Formula, Space group, System, measured, Method, Remark, Result
Mo2ReSi6, #69, -, -, r²SCAN, -, atomic volume 13.2 Å³/atom
Ba4O3, Cmcm, -, -, r²SCAN, the magnetic order is undecided, magnetic moment 0.14 μB per atom
KCuHfS3, #63, -, -, r²SCAN, -, calculated density 4.89 g/cm^3; energy of cohesion 4.81 eV atom⁻¹
InF3, #62, -, InF3 (R-3c): volume = 15.19 Å³/atom (diffraction), r2SCAN+rVV10, -, atomic volume 12.1 Å³/atom
KHfON, #129, -, -, r²SCAN, -, bulk elastic modulus 82 GPa
Cu11Mg4Sn4SbTe20, #121, -, -, r2SCAN+rVV10, -, calculated density 5.63 g/cm^3; energy relative to competing phases 34 meV/atom; energy of cohesion 3.28 eV atom⁻¹; density of states at the Fermi level 0.07 per eV per atom
Mg12Cu2Zn7(0001) surface, #147, -, -, the study of adsorption in HSE06+D4 (starting from r2SCAN's structures), -, ΔE_Cl* (HSE06+D4) -1.82 eV; energy of adsorption of OH from the D4-corrected HSE06 hybrid functional -1.58 eV; ΔΔE_ads(Cl − OH) with the D4-corrected HSE06 hybrid functional -0.24 eV
TeSO5, #19, -, -, r2SCAN+rVV10, -, rigidity modulus 25 GPa; Young modulus 54 GPa
BaTmCuS3, #11, -, -, r²SCAN, another defect is cheaper, formation energy E_f of the most favorable swap defect between two different elements 2.37 eV
GeAsSe, Pnna, -, "density = 5.03 g/cm³ (X-ray density, X-ray diffraction)", HSE06+D3, -, calculated direct gap Eg^dir 2.06 eV; calculated energy gap including spin-orbit interaction 1.95 eV; calculated density 5.22 g/cm^3; energy relative to competing phases -6 meV/atom
WO3, Pnma, (100) surface, -, the study of adsorption in HSE06+D4 (starting from r2SCAN's structures), -, energy of adsorption of CO from the D4-corrected HSE06 hybrid functional -0.55 eV
Hf2SnO6, P42/mnm, Sc on Hf's site, -, "r2SCAN, against HSE06's band edges", -, acceptor transition level of the dopant relative to the valence-band maximum 0.71 eV; depth of the deepest CTL from the closest band edge 0.71 eV
La4IrO7(20-1) surface, #12, -, -, RPBE, -, hydrogen adsorption energy calculated with the RPBE functional -0.57 eV
Ca(BF4)2, #119, -, -, PBE0, -, magnetic moment 0.00 μB per atom
Y4MgSi3, I4/mcm, -, -, r²SCAN, the magnetic order is undecided, highest magnetic moment on any atom 0.06 Bohr magnetons; saturation magnetisation μ_0M_s 0.05 T; unsigned degree of spin polarisation at EF 16 %; energy change from FM to the most stable non-FM ordering 3 meV per magnetic atom
MgCo2N2, #164, -, -, r²SCAN, -, atomic volume 9.1 Å³/atom